At the optB88-vdW level, Ba₂CaSnSe₃S (space group Pm) shows a mean atomic volume of 31.6 Å3/atom. At the HISS level, Pb₂CdSnTe₄ (space group R3m) (-1% uniaxial strain along [0001]) shows a mean atomic volume of 32.3 Å3/atom. At the LDA level, Ge₂InSbSe₅ (space group R3m) shows a mean atomic volume of 23.7 Å3/atom. According to r2SCAN, SrLa₂Ga₃ (space group P4/mmm) has a mean atomic volume of 27.7 Å3/atom. According to r2SCAN, Al₆P₅As (space group P4̄m2) has a mean atomic volume of 20.9 Å3/atom. According to HSE06, HfBe₂ (space group P6/mmm) has a mean atomic volume of 13.1 Å3/atom. According to N12, ordered HgSe₀.₇₅S₀.₂₅ (space group Amm2) has a mean atomic volume of 30.2 Å3/atom. According to HSE12s, YCoAl₂ (space group Cmcm) has a mean atomic volume of 17.4 Å3/atom. At the HSE06 level, MgCu2GeTe4 (space group I-42m) (+4.5% biaxial strain in the (001) plane) shows a mean atomic volume of 29.5 Å3/atom. At the HSE06 level, LaBi₄AgS₈ (space group R3m) shows a mean atomic volume of 29.0 Å3/atom. According to PET-OMat-S (machine-learned potential), TlPd5As (space group P4/mmm) has a mean atomic volume of 17.0 Å3/atom. At the HSE06 level, VCu (space group P4/nmm) (at 16 GPa) shows a mean atomic volume of 11.7 Å3/atom. As measured, unstrained NbO (Pm-3m) has a volume of 12.44 Å³/atom (diffraction). According to LDA, NbO (space group Pm3̄m) (+3% biaxial strain in the (110) plane) has a mean atomic volume of 12.5 Å3/atom. According to PBEsol, BeCdGe₂Sb₄ (space group I4̄) has a mean atomic volume of 27.9 Å3/atom. According to HSE06, SrCaLa2Pt (space group P4/mmm) has a mean atomic volume of 39.6 Å3/atom. In the lab, LaCuS2 (P21/c) at ambient pressure shows a volume of 20.86 Å³/atom (diffraction). At the PET-OMAD-S (machine-learned potential) level, LaCuS₂ (space group P3m1) (at 2 GPa) shows a mean atomic volume of 21.0 Å3/atom.